Computed values

LiAg2Sn (Pm-3m) / DFT-PBEsol (remark: doubtful) / electronic DOS in a window of about ±0.4 eV centered on the Fermi energy: 0.214 states/eV per atom / configurational energy (Fm-3m ordering taken as zero): 65.51 meV per atom
NbMo5N6 (C2/m, no. 12), uniaxial strain ε = +3% along [001] / DFT-PBEsol / electronic DOS in a window of about ±0.4 eV centered on the Fermi energy: 0.451 states/eV per atom / ΔE vs. the undeformed cell: 16.96 meV per atom / uniaxial stress (+ tensile, − compressive): 17.94 GPa
HfZr2VO8 (P3m1) / rev-vdW-DF2 / electronic DOS in a window of about ±0.4 eV centered on the Fermi energy: 0.171 states/eV per atom / spin polarization near the Fermi level: 99.21 % / largest atomic spin magnetic moment: 1.132 μ_B
wolframite-type FeWO4, NM calculation / DFT-PBE (remark: doubtful) / electronic DOS in a window of about ±0.4 eV centered on the Fermi energy: 0.619 states/eV per atom
TaTiN2 (P-6, no. 174), (0001) in-plane biaxial strain of +1.5% / DFT (LDA) / electronic DOS in a window of about ±0.4 eV centered on the Fermi energy: 0.373 states/eV per atom
HfTi3Si8 (Imm2), +4.5% shear strain between [001] and [010] / DFT-r2SCAN / electronic DOS in a window of about ±0.4 eV centered on the Fermi energy: 0.267 states/eV per atom
Pb3HfNb2O9 (Cmmm, no. 65), +2.4% biaxial strain parallel to (001), zero out-of-plane strain / DFT-PBEsol / electronic DOS in a window of about ±0.4 eV centered on the Fermi energy: 0.321 states/eV per atom / mean in-plane stress (negative in compression): 9.392 GPa
Ti3Hf5C4 (P3m1, no. 156) / DFT-PBEsol / electronic DOS in a window of about ±0.4 eV centered on the Fermi energy: 0.607 states/eV per atom
Ru3PtNi3Ge4 (P3m1, no. 156), -2.25% biaxial strain parallel to (0001), zero out-of-plane strain / DFT-r2SCAN / electronic DOS in a window of about ±0.4 eV centered on the Fermi energy: 0.631 states/eV per atom
In4GeTe7 (P-3m1, no. 164) / DFT (LDA) / electronic DOS in a window of about ±0.4 eV centered on the Fermi energy: 0.408 states/eV per atom
ZrTiSi4 (Pmmn), +1% biaxial strain in the (010) plane / DFT-r2SCAN / electronic DOS in a window of about ±0.4 eV centered on the Fermi energy: 0.253 states/eV per atom / ΔE vs. the undeformed cell: 2.318 meV per atom / mean in-plane stress (negative in compression): 2.471 GPa
MnFe7B4 (Cmm2) / DFT-PBE / electronic DOS in a window of about ±0.4 eV centered on the Fermi energy: 0.894 states/eV per atom / spin polarization near the Fermi level: 0.93 % / largest atomic spin magnetic moment: 1.802 μ_B
LuMn6Sn6 (P6/mmm), on the lattice of LuRe6Sn6 / DFT-PBE / electronic DOS in a window of about ±0.4 eV centered on the Fermi energy: 0.611 states/eV per atom / spin polarization near the Fermi level: -19.44 % / largest atomic spin magnetic moment: 2.473 μ_B; vs experiment: unstrained LuMn6Sn6 (P6/mmm): ordered moment 2.14 μB (for Mn, 2 K, neutron diffraction)
Ti2HfO5 (Cm), -1.2% biaxial strain in the (001) plane / DFT-PBE / electronic DOS in a window of about ±0.4 eV centered on the Fermi energy: 0.321 states/eV per atom
TiMo2ReS8 (P3m1), on the lattice of ZrMo2ReS8 / DFT (LDA) (remark: doubtful) / electronic DOS in a window of about ±0.4 eV centered on the Fermi energy: 0.308 states/eV per atom
MnFeCoPt (Pmm2, no. 25) / SCAN / electronic DOS in a window of about ±0.4 eV centered on the Fermi energy: 0.603 states/eV per atom / spin polarization near the Fermi level: -16.56 % / largest atomic spin magnetic moment: 3.594 μ_B